DFT results

compound, symmetry, case, method, theoretical minimum direct band gap [eV], experimental value
lead bismuth tantalum oxide (Pb2BiTaO6), Pmm2, at 1.5 GPa, HSE06@PBE, 2.429, -
HfSi2O6, C2, -, HSE06@PBE, 6.999, -
AsTaCl8, P2, -, HSE06@PBE, 3.433, -
calcite-type scandium orthoborate, -, biaxially strained by +1% in the (11-20) plane, DFT (PBE), 4.071, -
β-tin(IV) nitride, P63/m, -, PBE0, 2.071, "Sn3N4 (Fd-3m): band gap 1.6 eV (powder, soft X-ray absorption and emission spectroscopy)"
rhombohedral scandium trifluoride, R-3c, keeping the InF3 lattice, DFT (PBEsol), 6.464, -
W2SeTe3, P3m1, -2.4% uniaxial strain along [11-20], DFT (r2SCAN), 1.041, -
LaTaO4, Pmn21, on the lattice of LuTaO4, PBE0@PBE, 6.739, -
SnSi4Ge5, Cm, uniaxially strained by -2% along [001], HSE06@PBE, 1.119, -
Mg2HfGeO6, R3, biaxially strained by +0.75% in the (0001) plane, HSE06@PBE, 5.317, -
K2NiF4-type C2S, I4/mmm, -, GW (G0W0@PBE), 7.365, -
zinc-blende lithium chloride, -, -, PBE+D3, 5.950, "LiCl (rock salt, Fm-3m): band gap 9.4 eV (mostly low-temperature values)"